First-principles data

ordered Cd₀.₅Hg₀.₅Te [P3m1, #156], at a pressure of 2 GPa by LDA → lattice parameter along the a axis 4.487 Å, cell parameter along the c axis 7.367 Å, crystal density 7.346 g cm⁻³, average distance from each atom to its closest neighbor 2.750 Å, smallest first-neighbour distance of mercury 2.756 Å, longest Hg–X distance (X = first-shell neighbor) 2.761 Å
AlCuAgPt [Pmmm, #47], (001) plane strained biaxially by +1% by PBEsol → lattice parameter along the a axis 3.614 Å, unit-cell edge length b 3.909 Å, cell parameter along the c axis 4.039 Å, crystal density 11.45 g cm⁻³, average distance from each atom to its closest neighbor 2.662 Å, smallest first-neighbour distance of silver 2.662 Å
ordered Na₀.₅Li₀.₅GaSe₂ [C222₁, #20], fixed NaLiAl₂Se₄ cell by HSE06@PBE → computed energy gap 2.85 eV
GeScGaS4 [R3m] by LDA → D(E) averaged from about 0.2 eV below to about 0.2 eV above EF 0.257 states/eV per atom
Al₅Cu₃Co [P2/m, #10], at a pressure of 6 GPa by PW91 → D(E) averaged from about 0.2 eV below to about 0.2 eV above EF 0.418 states/eV per atom
PbPtSTe [R3m, #160] by MACE-MPA-0 (machine-learned potential) (remark: without LO-TO splitting) → top zone-centre optical mode 193 cm⁻¹
Cd₄PbSe₅ [Imm2, #44], (010) plane strained biaxially by -0.75% by PBE → V/N 31.6 Å³ per atom
PtKCsF₆ [F-43m, #216] by LDA → me* 1.88 m_0
Mo₂Ti₅C₃N₄ [Cm, #8] by MACE-MPA-0 (machine-learned potential) → bulk modulus B 299 GPa
β-gallium oxide, (100) plane strained biaxially by +1% by PBE+D3(BJ) → computed energy gap 2.14 eV [experimental value: unstrained Ga2O3 (monoclinic beta, C2/m): band gap 4.56 eV (ceramic, UV-vis absorption)]
LaCeBr6 [P-6], +1% uniaxial strain along [11-20] by PBE → V/N 32.2 Å³ per atom
Al₆Sn [C2/m, #12] by PET-OMat-S (machine-learned potential) → E_f 0.08 eV/atom
MgSr [Pm-3m, #221], fixed SrHg cell by PBE+D3 → computed energy gap 0.00 eV
NbTiO₄ [I-4m2, #119], uniaxially strained by +4.5% along [001] by PBEsol → lattice parameter along the a axis 3.852 Å, cell parameter along the c axis 10.00 Å, crystal density 4.582 g cm⁻³, average distance from each atom to its closest neighbor 1.980 Å, smallest first-neighbour distance of niobium 1.979 Å, longest Nb–X distance (X = first-shell neighbor) 2.034 Å
rutile MgF2 [P42/mnm] by r²SCAN → V/N 10.7 Å³ per atom [experimental value: volume 10.73 Å³/atom (diffraction)]
WCoBa₂S₆ [Fm-3m, #225], at a pressure of 8 GPa by PBE → magnetic moment per atom 0.11 μB per atom
NbTa₂P₃ [Amm2, #38] by PBE → D(E) averaged from about 0.2 eV below to about 0.2 eV above EF 0.163 states/eV per atom
ordered Ga₀.₅Al₀.₅Sb₀.₂₅P₀.₂₅As₀.₅ [Aem2, #39], (010) in-plane biaxial strain of -4.5%, no out-of-plane cell relaxation by GFN1-xTB (tight binding) → strain energy per atom 48.71 meV/atom, direction-averaged in-plane stress σip (positive for tension) -8.073 GPa
ordered In₀.₂₅Ga₀.₇₅Se [P3m1, #156] by optB86b-vdW → me* 0.09 m_0
rock-salt hafnium nitride by r²SCAN → D(E) averaged from about 0.2 eV below to about 0.2 eV above EF 0.295 states/eV per atom, Fermi-surface average of vF 11.21 10⁵ m/s, G_Hill 168.2 GPa, E_VRH 423.4 GPa, single-crystal elastic constant C11 630.8 GPa, single-crystal elastic constant C12 123.0 GPa [experimental value: shear modulus 202 GPa (cubic), Young's modulus 420 GPa (ceramic, 298 K, stoichiometric, porosity unknown), C11 679 GPa (295 K, neutron scattering), C12 119 GPa (295 K, neutron scattering)]
GaBAs2 [P-4m2] by PBE → computed min. direct gap 0.653 eV
C₃Si [P-4m2, #115], (001) plane strained biaxially by +2% by RPBE (remark: without LO-TO splitting) → top zone-centre optical mode 1004 cm⁻¹
ordered GeS₀.₁₂₅Se₀.₈₇₅ [Pm, #6], uniaxially strained by -1.2% along [010] by rev-vdW-DF2 → V/N 23.2 Å³ per atom
InBiSeTe2 [R3m] by HSE06 → computed energy gap 0.54 eV
ZnCo₃Si₅ [P3m1, #156], (0001) plane strained biaxially by +2.4% by PET-OMAD-S (machine-learned potential) → V/N 13.2 Å³ per atom
ZrHf₂GeO₈ [P2, #3] by PBEsol → me* 1.05 m_0
Cs2TlVF6 [Fm-3m] by PBE → E_f -2.68 eV/atom
silicon carbide (SiC) [P3m1, #156], at a pressure of 1.5 GPa by PET-MAD-S 1.6 (machine-learned potential) → V/N 10.3 Å³ per atom [experimental value: SiC (R3m) at ambient pressure: volume 10.36 Å³/atom (diffraction)]
CuLi₄AsF₃ [P6/mmm, #191], applied [0001]–[11-20] shear of +2.4% by PBEsol → average distance from each atom to its closest neighbor 1.982 Å, smallest first-neighbour distance of lithium 1.844 Å, longest Li–X distance (X = first-shell neighbor) 1.860 Å
cubic SrTiO3 [Pm-3m], at 20 GPa by rSCAN → me* 0.55 m_0 [experimental value: SrTiO3 (Pm-3m): electron mass 1.8 mₑ (roughly, a density-of-states mass, at light doping, below 9 K, from the electronic specific heat, on Nb-doped single crystals)]
TiCuKN₂ [P-4m2, #115], (001) plane strained biaxially by +1% by PET-OMAD-S (machine-learned potential) (remark: without LO-TO splitting) → top zone-centre optical mode 533 cm⁻¹
Sn₂PbBaO₆ [P4/mmm, #123] by r²SCAN → me* 0.25 m_0